PtReS2Se2 (space group P3m1, no. 156) / PBE (remark: doubtful: it includes the strain energy of another functional's geometry) / heat of formation: 0.0 eV per atom
Ti2PbSnO6 (space group Pmm2, no. 25) / SevenNet-l3i5 (machine-learned potential) (remark: without LO-TO splitting) / highest optical phonon frequency at Γ: 653 1/cm
LaCuOSe (space group P4/nmm, no. 129), -2% equibiaxial strain in (110) / PBE / lattice parameter a: 4.071 Å / cell parameter along the c axis: 8.666 Å / density ρ: 6.881 g/cm³ / average distance from each atom to its closest neighbor: 2.445 Å / minimum first-shell coordination distance d_min of Se: 2.511 Å / maximum distance from Se to its first-shell neighbors: 2.511 Å; vs experiment: unstrained LaCuOSe (P4/nmm): a = 4.066, c = 8.812 Å
cubic perovskite LaCoO3 / rSCAN (remark: doubtful) / maximum site-projected spin moment: 1.563 μB
Ga6AlP2As5 (space group R3m), +2% uniaxial strain along [0001] / GFN1-xTB (tight binding) / volume per atom: 23 Å^3/atom
B2PN, 2D sheet, -0.8% uniaxial strain along the shortest lattice vector / PBE (remark: doubtful: the differences between the cells may be largely numerical noise or rounding) / me*: 0.56 m_e
NaGeI3 (space group R3m, no. 160) / LDA / theoretical min. direct gap: 0.406 eV
YScInN3 (space group P3m1) / MACE-MPA-0 (machine-learned potential) (remark: without LO-TO splitting) / highest optical phonon frequency at Γ: 545 1/cm
Cd2ZnSTe2 (space group P3m1) / HSEsol / theoretical energy band gap: 0.6 eV
ordered Sn0.25Si1.25Ge0.5C (space group Pmm2, no. 25) / PBE / lattice parameter a: 3.404 Å / cell parameter along the b axis: 3.410 Å / cell parameter along the c axis: 15.09 Å / density ρ: 4.289 g/cm³ / average distance from each atom to its closest neighbor: 2.071 Å
PbSn (space group R-3m), +1.5% biaxial strain in the (10-10) plane / PBE / (10-10) out-of-plane strain: -2.350 %
Sr4MgTi3O10 (space group Cm, no. 8) / PBE / density of states within about 0.4 eV of the Fermi energy: 0.236 states/eV per atom